{"compound": "Ag2EuTe2", "space_group": "Pnma, #62", "method": "PBE+U", "net magnetic moment μ [Bohr magnetons per atom]": 0.00}
{"compound": "Fe2Co2Pd", "space_group": "I4mm", "method": "LDA", "net magnetic moment μ [Bohr magnetons per atom]": 1.73}
{"compound": "Fe3PtNi2", "space_group": "P4/mmm", "system": "on the lattice of Fe3PtPd2", "method": "PBE", "net magnetic moment μ [Bohr magnetons per atom]": 1.71}
{"compound": "L12 FeNi3", "system": "biaxially strained by -3% in the (001) plane", "method": "LDA", "net magnetic moment μ [Bohr magnetons per atom]": 1.16, "experimental value": "unstrained FeNi3 (Pm-3m): saturation moment per atom 1.183 μB (magnetic induction)"}